Relaxed structures from a DFT study of interstitial Si in Te (P3121)

They can include metastable forms and reference structures, such as a clean host or a free molecule. Learned potentials proposed many of the starting structures, and made any amorphous part.

A periodic cell (SiTe117), relaxed in r2SCAN+rVV10:
118
Lattice="11.1806 11.6192 5.9455 -11.1806 11.6192 -5.9455 -6.7084 11.6192 11.8911" pbc="T T T"
Te -8.844 12.145 -4.532
Te -5.107 16.391 -1.97
Te -9.569 16.548 -2.014
Te -5.027 8.74 -1.936
Te -6.892 12.59 -1.804
Te -9.524 14.434 -0.061
Te -5.081 6.655 0.031
Te -0.616 6.734 -0.045
Te -2.977 18.14 -0.03
Te -11.781 18.29 -0.004
Te -7.376 18.283 -0.011
Te -7.194 10.504 0.113
Te -2.784 10.541 0.068
Te -5.018 14.326 0.069
Te -0.568 14.407 0.05
Te -0.847 21.844 0.065
Te 3.408 4.044 1.905
Te -9.942 19.287 1.934
Te -3.386 23.164 1.949
Te -1.068 3.855 1.952
Te -3.288 7.732 2.003
Te 1.182 7.733 1.957
Te -1.006 11.607 2.032
Te 3.419 11.596 1.992
Te -7.787 15.424 1.971
Te -12.232 15.457 1.968
Te -1.18 19.155 1.962
Te -14.475 19.341 2.019
Te -5.569 19.308 1.973
Te 3.335 19.393 1.953
Te -5.454 11.587 2.104
Te -3.235 15.456 2.078
Te 1.224 15.465 2.067
Si 0.515 22.292 2.202
Te 1.466 20.442 3.835
Te -0.539 24.004 3.814
Te 3.828 8.741 3.932
Te -7.337 20.385 3.94
Te -5.1 24.315 3.923
Te -2.826 4.88 3.953
Te -5.043 8.778 4.008
Te -0.59 8.759 3.961
Te -7.31 12.621 4.03
Te -2.806 12.646 4.006
Te 6.066 12.635 3.962
Te 1.639 12.653 3.983
Te -9.539 16.46 3.98
Te -5.084 16.479 3.991
Te -0.533 16.491 4.042
Te 3.831 16.595 4.04
Te -11.72 20.302 3.975
Te -2.886 20.317 3.953
Te 6.005 10.535 5.922
Te -7.334 18.328 5.942
Te -13.734 22.206 5.905
Te -5.082 22.226 5.903
Te -2.829 26.052 5.931
Te -2.84 10.534 5.973
Te 1.621 10.543 5.955
Te -9.536 14.395 5.989
Te -5.067 14.433 6.002
Te -0.577 14.363 6.021
Te 8.317 14.423 5.954
Te 3.862 14.458 5.968
Te -11.769 18.267 6
Te -2.839 18.276 5.963
Te -0.608 22.078 5.966
Te -9.476 22.201 5.985
Te -7.31 26.084 5.962
Te 1.714 18.233 6.074
Te -5.551 19.505 7.848
Te -1.014 11.557 7.908
Te 3.399 11.604 7.931
Te 5.653 15.491 7.943
Te -1.001 19.304 7.907
Te -3.288 23.25 7.897
Te 1.165 23.178 7.926
Te -7.632 23.254 7.92
Te -5.491 27.09 7.936
Te -5.566 11.549 8.026
Te 1.194 15.345 8.004
Te -7.763 15.451 7.966
Te -3.314 15.524 7.961
Te -9.975 19.311 7.96
Te 3.443 19.351 7.975
Te -9.971 27.067 7.952
Te -11.776 23.233 8.157
Te -2.75 12.714 9.827
Te -5.158 16.836 9.8
Te -2.807 20.442 9.845
Te 1.619 12.675 9.913
Te -9.564 16.504 9.918
Te -0.607 16.461 9.937
Te 3.87 16.542 9.918
Te 1.614 20.383 9.928
Te -7.316 20.476 9.875
Te -0.609 24.244 9.907
Te -5.046 24.284 9.903
Te -7.299 28.083 9.92
Te -2.813 28.124 9.902
Te -5.109 31.951 9.929
Te -9.376 24.28 9.97
Te -7.324 12.465 10.056
Te -5.06 14.763 11.688
Te -2.882 18.379 11.827
Te -0.578 14.405 11.94
Te 1.585 18.272 11.878
Te 6.11 18.31 11.923
Te -5.067 22.196 11.893
Te -0.62 22.175 11.904
Te -2.819 26.062 11.915
Te -5.089 29.868 11.893
Te 3.862 22.15 11.957
Te -1.07 19.311 13.849
Te 3.35 19.283 13.882
Te 1.16 23.186 13.905
Te -1.083 27.124 13.919
Te 1.469 20.218 15.798

A periodic cell (SiTe54, charge -1, atomic moments summing to 0.6 μB), relaxed in r2SCAN+rVV10:
55
Lattice="-13.4167 0 0 -6.7084 -11.6192 0 -6.7084 3.8731 11.8911" pbc="T T T"
Te -13.928 -8.794 0.035
Te -9.556 -8.76 0.01
Te -7.413 -4.835 0.003
Te -14.27 -1.439 0.201
Te -17.878 -10.954 1.642
Te -16.752 -7.56 1.91
Te -10.079 -3.767 1.925
Te -12.18 -7.65 2.021
Te -7.78 -7.653 2
Te -14.63 -4.117 2.008
Te -5.575 -3.814 1.971
Te -3.248 -0.012 1.987
Te -7.346 0.108 2.144
Si -12.984 -0.83 2.31
Te -11.984 -2.772 3.814
Te -18.483 -6.706 3.941
Te -14.117 0.811 3.912
Te -13.991 -6.699 3.972
Te -9.542 -6.616 3.966
Te -16.302 -2.951 3.973
Te -7.294 -2.781 3.963
Te -4.943 1.143 3.986
Te -9.046 1.168 4.133
Te -18.543 -8.901 5.876
Te -9.591 -8.752 5.938
Te -13.966 -8.963 6.041
Te -16.311 -5.046 5.987
Te -7.329 -4.925 5.965
Te -14.103 -1.161 6.049
Te -18.468 -1.058 5.988
Te -9.516 -1.147 6.014
Te -11.871 -5.086 6.064
Te -12.181 0.115 7.836
Te -21.057 -7.692 7.889
Te -16.617 -7.73 7.94
Te -18.906 -3.808 7.929
Te -10.078 -3.801 7.901
Te -14.423 -3.886 7.961
Te -7.76 -0.064 7.981
Te -16.685 0.083 7.964
Te -12.195 -7.7 8.078
Te -22.739 -6.587 9.85
Te -11.931 -2.626 9.769
Te -9.695 0.976 9.797
Te -18.375 -6.661 9.85
Te -20.684 -2.801 9.896
Te -16.231 -2.793 9.879
Te -18.526 1.112 9.879
Te -14.107 1.209 9.9
Te -14.035 -6.841 9.963
Te -11.907 -4.806 11.699
Te -9.787 -1.203 11.821
Te -15.959 2.848 11.781
Te -18.522 -1.056 11.867
Te -11.795 2.83 11.86

A periodic cell (SiTe117, charge -1, atomic moments summing to 0.6 μB), relaxed in r2SCAN+rVV10:
118
Lattice="11.1806 11.6192 5.9455 -11.1806 11.6192 -5.9455 -6.7084 11.6192 11.8911" pbc="T T T"
Te -8.908 12.599 -4.462
Te -5.032 8.724 -1.965
Te -7.086 12.423 -1.995
Te -5.123 16.433 -1.996
Te -9.619 16.629 -2.008
Te -0.636 6.799 -0.066
Te -9.567 14.453 -0.11
Te -7.276 18.252 -0.06
Te -5.066 6.668 0.026
Te -2.811 10.569 0.016
Te -5.104 14.331 -0.007
Te -0.595 14.428 0.034
Te -2.911 18.194 -0.028
Te -11.825 18.304 -0.009
Te -7.184 10.496 0.101
Te -0.707 21.987 0.142
Te 3.35 4.25 1.868
Te 1.153 7.78 1.943
Te -7.808 15.421 1.914
Te -12.256 15.479 1.945
Te -9.959 19.253 1.916
Te -5.52 19.288 1.918
Te -1.114 3.94 1.971
Te -3.288 7.754 1.992
Te -1.025 11.604 1.996
Te 3.405 11.599 1.978
Te -3.32 15.419 1.99
Te 1.174 15.443 2.032
Te -1.129 19.212 1.971
Te -14.463 19.361 2.017
Te 3.345 19.354 1.972
Te -3.359 23.189 1.954
Te -5.462 11.598 2.077
Si 0.6 22.596 2.277
Te 1.475 20.58 3.776
Te 3.876 8.723 3.918
Te -9.553 16.51 3.919
Te -5.113 16.481 3.942
Te -7.321 20.407 3.89
Te -0.716 24.046 3.942
Te -5.112 24.339 3.894
Te -2.905 4.929 3.965
Te -5.058 8.798 3.996
Te -0.619 8.785 3.953
Te -7.327 12.639 4.001
Te -2.813 12.631 3.997
Te 1.629 12.612 3.98
Te 6.066 12.65 3.958
Te -0.603 16.472 4.023
Te 3.788 16.577 4.029
Te -2.885 20.333 3.958
Te -11.728 20.356 3.991
Te 6.041 10.544 5.917
Te -9.559 14.424 5.942
Te 8.324 14.457 5.949
Te -2.838 18.27 5.946
Te -7.31 18.356 5.902
Te -13.638 21.889 5.909
Te -9.407 22.163 5.924
Te -5.092 22.255 5.886
Te -2.914 26.105 5.942
Te -2.833 10.534 5.981
Te 1.63 10.489 5.956
Te -7.304 10.582 6.007
Te -5.087 14.44 5.968
Te -0.598 14.357 6.011
Te 3.856 14.45 5.963
Te -11.762 18.25 5.992
Te 1.676 18.267 6.024
Te -0.672 22.056 5.995
Te -7.295 26.097 5.955
Te -5.542 19.569 7.817
Te -0.992 11.52 7.941
Te 3.435 11.576 7.897
Te -7.783 15.471 7.915
Te -3.328 15.51 7.929
Te 5.652 15.501 7.922
Te -9.963 19.294 7.935
Te -0.986 19.275 7.9
Te 3.421 19.314 7.944
Te -11.883 23.019 7.888
Te 1.142 23.184 7.9
Te -7.667 23.285 7.914
Te -3.317 23.306 7.883
Te -10.004 27.053 7.926
Te -5.515 27.132 7.939
Te -5.552 11.586 8.03
Te 1.188 15.348 7.984
Te -5.12 16.891 9.665
Te -2.771 20.48 9.807
Te 1.663 12.668 9.876
Te -0.613 16.432 9.937
Te -9.571 16.526 9.895
Te 3.874 16.556 9.912
Te 1.624 20.377 9.913
Te -7.326 20.53 9.857
Te -9.497 24.274 9.901
Te -5.075 24.328 9.884
Te -0.616 24.275 9.881
Te -7.324 28.132 9.924
Te -2.816 28.139 9.899
Te -5.079 31.984 9.945
Te -2.726 12.438 9.966
Te -7.303 12.573 10.047
Te -5.23 14.944 11.747
Te -2.863 18.421 11.812
Te -0.59 14.355 11.913
Te 1.63 18.284 11.881
Te 6.101 18.347 11.93
Te -5.074 22.215 11.867
Te -0.613 22.198 11.88
Te -2.827 26.064 11.901
Te -5.091 29.877 11.897
Te -1.031 19.339 13.823
Te 3.389 19.316 13.876
Te 1.155 23.213 13.893
Te -1.098 27.115 13.908
Te 1.536 20.287 15.818

A periodic cell (SiTe54), relaxed in r2SCAN+rVV10:
55
Lattice="-13.4167 0 0 -6.7084 -11.6192 0 -6.7084 3.8731 11.8911" pbc="T T T"
Te -14.111 -8.871 0.046
Te -18.432 -8.735 0.02
Te -11.91 -4.983 0.041
Te -2.898 -4.908 0.036
Te -5.113 -1.083 0.04
Te -14.004 -1.064 0.095
Te -7.908 -7.451 1.819
Te -11.865 -0.273 1.782
Te -12.324 -7.792 2.024
Te -16.678 -7.667 2.033
Te -14.54 -3.878 2.038
Te -10.057 -3.881 2.008
Te -5.572 -3.834 1.961
Te -7.622 -0.089 1.974
Te -3.23 0.135 2.338
Te -19.745 -9.956 3.514
Te -9.595 -6.604 3.794
Te -9.436 0.956 3.925
Te -14.027 -6.75 4.006
Te -18.39 -6.541 3.971
Te -16.364 -2.93 3.984
Te -7.341 -2.853 3.956
Te -11.816 -2.847 3.974
Te -5.325 0.991 4.054
Si -15.164 0.795 4.457
Te -22.89 -8.872 5.859
Te -14.405 -1.141 5.945
Te -14.109 -8.872 6.036
Te -18.363 -8.715 6.027
Te -16.282 -5.035 6.041
Te -11.844 -4.951 6.01
Te -7.378 -4.962 5.969
Te -9.592 -1.095 5.982
Te -5.236 -1.139 6.037
Te -12.416 0.01 7.81
Te -12.228 -7.815 8
Te -21.023 -7.714 8.039
Te -14.473 -3.966 7.993
Te -19.01 -3.887 7.969
Te -10.017 -3.86 7.964
Te -16.799 -0.053 8.008
Te -7.849 0.007 7.994
Te -16.662 -7.688 8.084
Te -14.106 1.068 9.814
Te -22.91 -6.777 9.877
Te -16.321 -2.907 9.855
Te -20.772 -2.85 9.912
Te -11.773 -2.786 9.904
Te -18.608 0.989 9.935
Te -9.647 1.096 9.927
Te -18.536 -6.725 9.981
Te -13.879 -6.74 9.969
Te -14.178 -1.024 11.845
Te -16.353 -4.976 11.883
Te -16.185 2.639 11.87
